Computed values

With LDA, we obtain for NbPt3SSe7 [P3m1] a ΔHf of -0.5 eV per atom. Calculations on ordered Mg0.5Zn0.5O [R-3m, rhombohedral] (-2.4% biaxial strain in the (0001) plane, other dimensions held) with PBE0@PBE yield a computed Eg (direct) of 5.607 eV. Experiment gives Mg0.5Zn0.5O (alloy, P63mc) a band gap of 4.5 eV (film). Calculations on ordered Ga0.5Al0.5As [F-43m, cubic] with PBE yield a total-energy difference E − E(ordered R3m) of 0.008 meV per atom. Calculations on Co4 Lu1 P2 [P42/mnm, tetragonal] with SevenNet-l3i5 (machine-learned potential) yield a Voigt–Reuss–Hill shear modulus of 69.95 GPa, a Young's modulus E in the Hill approximation of 187.2 GPa, a C11 of 245.2 GPa, a C12 of 158.2 GPa, a C13 of 161.8 GPa and a C33 of 286.7 GPa. Calculations on wurtzite cadmium sulfide [P63mc, hexagonal] with WC yield a lowest Γ-point phonon frequency excluding acoustic modes (imaginary reported as negative) of 42.05 cm^-1. With LDA, we obtain for As3 Mo1 Ta1 W1 [Amm2, orthorhombic] (remark: doubtful: it includes the strain energy of another functional's geometry) a ΔHf of -0.3 eV per atom. With HSE06, we obtain for m-hafnium oxide a computed E_gap of 5.7 eV. In experiments on it, the band gap is 5.8 eV (monoclinic). Calculations on L12 Mg3Sn with PBE yield a compression modulus of 43 GPa. With PBE+D3(BJ), we obtain for H1 I1 In2 Se2 [Pmm2, orthorhombic] a crystal density of 6.271 g/cm^3, a mean nearest-neighbour distance of 2.511 Å, an a-axis length of 3.762 Å, a b-axis lattice constant of 3.859 Å, a cell length c of 9.401 Å and a mean first-shell distance ⟨R⟩ for the In site of 2.205 Å. Calculations on SiGeC2 [P-6m2] (-2.25% biaxial strain in the (10-10) plane) with vdW-DF-C09 yield a computed Eg (direct) of 1.388 eV. Calculations on a 2D slab of ordered W0.5Mo0.5O3 (-1.2% uniaxial strain along a shortest lattice vector) with r²SCAN (remark: doubtful) yield an ionization potential (IP) of 8.6 eV. Calculations on O4 V1 W1 [Pmn21, orthorhombic] (on the lattice of NbWO4) with PBE yield an average DOS within approximately ±0.4 eV of the Fermi level of 0.407 states/eV per atom and a spin polarization near the Fermi level of 42.85 %. With PBE, we obtain for fluorite-type CoSi2 [Fm-3m] an average DOS within approximately ±0.2 eV of the Fermi level of 0.353 states/eV per atom and a mean magnitude of the group velocity on the Fermi surface of 7.348 10⁵ m/s. Calculations on MoSi2-type TaNi2 (+0.75% biaxial strain in the (100) plane) with EAM (force field) yield a volume of 13 Å3/atom. Measurements on unstrained TaNi2 (I4/mmm) find a volume of 13.23 Å³/atom (diffraction). Calculations on B4 Fe1 Li6 O10 [P-1, triclinic] with PBE+U yield an a-axis length of 3.331 Å, a b-axis lattice constant of 6.719 Å and a cell length c of 9.337 Å. With MACE-MPA-0+D3(BJ) (machine-learned potential), we obtain for Al1 Ga1 In2 N8 Sc4 [Cm, monoclinic] (+3% uniaxial strain along [010]) a volume of 11 Å3/atom. Calculations on Fe3 Pd3 Pt2 [P-4m2, tetragonal] (on the lattice of Fe3Pt2Ni3) with PBE yield a mean nearest-neighbour distance of 2.594 Å and a mean distance d_avg of the 12 nearest atoms from the Pd site of 2.619 Å. Calculations on ordered PbSe0.25Te0.75 [R-3m, rhombohedral] (+3% uniaxial strain along [11-20]) with PBE yield a strain energy per atom of 4.318 meV per atom and a longitudinal stress in uniaxial tension (+) or compression (−) of 1.373 GPa. Calculations on Cr2 Gd1 K1 O6 [P4/mmm, tetragonal] with PET-OMat-S (machine-learned potential) yield a Voigt–Reuss–Hill shear modulus of 61.16 GPa, a Young's modulus E in the Hill approximation of 162.2 GPa, a C11 of 182.3 GPa, a C12 of 150.7 GPa, a C13 of 110.4 GPa and a C33 of 305.1 GPa. With LAK, we obtain for Al4 Ni15 Ti1 [P4/mmm, tetragonal] (remark: doubtful) an average DOS within approximately ±0.4 eV of the Fermi level of 0.782 states/eV per atom. With HSE06, we obtain for rutile MoO2 [P42/mnm] a computed E_gap of 0.0 eV. With PBEsol, we obtain for a 2D slab of Se1 Sn1 Te1 (remark: without LO-TO splitting) a top zone-centre optical mode of 217 cm^-1. Calculations on ordered Sn0.1Ge0.8Si0.1 [Cm, monoclinic] with PBEsol+D3(BJ) yield a volume of 23 Å3/atom. Calculations on Al1 Re2 Sb1 Y2 [Amm2, orthorhombic] with SevenNet-l3i5 (machine-learned potential) yield a volume of 21 Å3/atom.